According to r2SCAN, FeAuO (space group Cm) has a volume per atom of 14.1 Å^3/atom. According to r²SCAN+rVV10, BaO (space group Pm-3n) has a volume per atom of 32.2 Å^3/atom. According to r²SCAN+rVV10, Cs3Hg2CdBr9 (space group P-3m1) has a volume per atom of 33.9 Å^3/atom. At the r2SCAN level, Ba2Pd3AuSn4 (space group P-4m2) shows a volume per atom of 24.9 Å^3/atom. As measured, C5H18CeClO10 (P-1) has a volume of 9.37 Å³/atom (100 K, diffraction). According to r²SCAN+rVV10, C5H18CeClO10 (space group P-1) has a volume per atom of 8.9 Å^3/atom. According to r2SCAN, Ba8AgAu2 (space group C2/m) has a volume per atom of 44.6 Å^3/atom. At the r²SCAN+U level, Ce3NpO8 (space group R-3m) shows a volume per atom of 13.4 Å^3/atom. At the r2SCAN level, Pd8BiSb2 (space group P-1) shows a volume per atom of 17.4 Å^3/atom.